DFT results

crystal & symmetry & system & functional & remark & volume [A^3/atom] & measured \\
\hline
W$_2$Ta$_3$ & Fmmm & - & PET-OMAD-S (machine-learned potential) & - & 16.8 & - \\
Cd2Mg2S3Te & Pmmm & at 8 GPa & r²SCAN & - & 19.5 & - \\
TiNi3Al8 & C222 & - & EAM (force field) & doubtful: it relaxed to a cell whose proportions differ from the given one's by over 8% & 16.7 & - \\
PbRuO2S & P4/mmm & - & MACE-MPA-0 (machine-learned potential) & - & 16.0 & - \\
YIn$_2$AlN$_4$ & I4/mmm & under 8 GPa pressure & r²SCAN & - & 11.7 & - \\
NbAuAg$_2$O$_4$ & P$\bar{6}$m2 & - & GGA-PBEsol & - & 14.2 & - \\
thenardite (Na2SO4) & Fddd & - & WC & - & 12.8 & volume 12.67 Å³/atom (diffraction) \\
ordered AlP$_{0.5}$Sb$_{0.5}$ & P$\bar{4}$m2 & uniaxial [100] strain of -1.2% & PBE+D3 & - & 24.6 & - \\
Rb$_2$TeO$_3$ & C2/m & - & GGA-PBE & - & 25.6 & volume 22.73 Å³/atom (diffraction) \\
Pt$_3$PdSi$_4$ & Pm & - & MACE-MPA-0 (machine-learned potential) & - & 15.1 & - \\
CaHfAs2 & R-3m & +0.5% biaxial strain in the (0001) plane & rev-vdW-DF2 & - & 22.9 & - \\
GeSb$_2$Se$_2$Te$_2$ & I$\bar{4}$m2 & - & SevenNet-0 (machine-learned potential) & - & 30.1 & - \\
PtZrTaNbS$_8$ & P2/m & - & PBE+D3(BJ) & - & 19.4 & - \\
Ag$_2$Cu$_3$NiSn$_2$ & Pm & biaxial ε$_∥$ = -1.5%, (100) plane & PET-OMat-S (machine-learned potential) & - & 15.7 & - \\
pre-perovskite PbTiO$_3$ & I4/m & biaxial ε$_∥$ = +3.6%, (001) plane & r²SCAN & - & 15.5 & unstrained PbTiO3 (I4/m): volume 14.65 Å³/atom (293 K, diffraction) \\
Ga2CO & P3m1 & - & PET-MAD-S 1.6 (machine-learned potential) & - & 12.3 & - \\
Ru$_3$Pd$_2$Ge$_2$Si$_3$ & Cmmm & under 1.5 GPa pressure & GGA-PBEsol & - & 13.3 & - \\
Li$_2$MnSnO$_4$ & Imma & - & PBE+U & - & 10.8 & - \\
trigonal K$_2$GeF$_6$ & - & - & MACE-MPA-0+D3(BJ) (machine-learned potential) & - & 14.4 & volume 14.13 Å³/atom (diffraction) \\
Pt$_4$MgPb & P$\bar{6}$m2 & under 10 GPa pressure & CHGNet 0.3.0 (machine-learned potential) & - & 16.3 & - \\
PtNiAl4 & I422 & - & EAM (force field) & - & 16.1 & - \\
corundum-type Ti$_2$O$_3$ & - & - & SevenNet-l3i5 (machine-learned potential) & - & 10.6 & volume 10.44 Å³/atom (diffraction) \\
CaRuO3 & Cmcm & - & SevenNet-0 (machine-learned potential) & - & 11.5 & CaRuO3 (Pnma): volume 11.29 Å³/atom (diffraction) \\
C14 ZrOs$_2$ & - & under 3 GPa pressure & r²SCAN & - & 16.6 & ZrOs2 (P63/mmc) at ambient pressure: volume 16.57 Å³/atom (diffraction) \\